{"formula": "wurtzite GaAs", "sg": "P63mc", "case": "-1.5% biaxial strain in the (11-20) plane", "xc": "TPSSh", "cell volume per atom [Å^3/atom]": 22.4, "measured": "unstrained GaAs (F-43m): volume = 22.59 Å³/atom (diffraction)"}
{"formula": "F", "sg": "I4/m", "case": "at 0.5 GPa", "xc": "PBEsol+D3(BJ)", "cell volume per atom [Å^3/atom]": 13.6}
{"formula": "Cr1 V2 W1", "sg": "P4mm", "xc": "SCAN+rVV10", "mean density of states in a window of roughly ±0.4 eV centred on EF [states/eV per atom]": 0.919}
{"formula": "C1 Ge5 Si2", "sg": "Cmm2", "xc": "DFT (PBEsol)", "remark": "without LO-TO splitting", "highest-frequency Γ mode without LO–TO splitting [cm-1]": 585}
{"formula": "Cu2SnSiO6", "sg": "Pmm2", "case": "+1.5% shear strain between [100] and [010]", "xc": "HSE06 hybrid DFT", "remark": "not the ground state", "total magnetic moment per atom [Bohr magnetons per atom]": 0.20}
{"formula": "vacancy-ordered double perovskite cesium hafnium bromide", "sg": "Fm-3m", "case": "Fm-3m starting geometry", "xc": "r2SCANh", "calculated minimum direct band gap [eV]": 4.379}
{"formula": "Bi2 Se4 Sr3 Te2", "sg": "R-3m", "xc": "r2SCAN+D3(BJ)", "cell volume per atom [Å^3/atom]": 31.7}
{"formula": "B1 C1 K1", "sg": "P6₃/mmc", "xc": "DFT (PBEsol)", "cell volume per atom [Å^3/atom]": 11.3}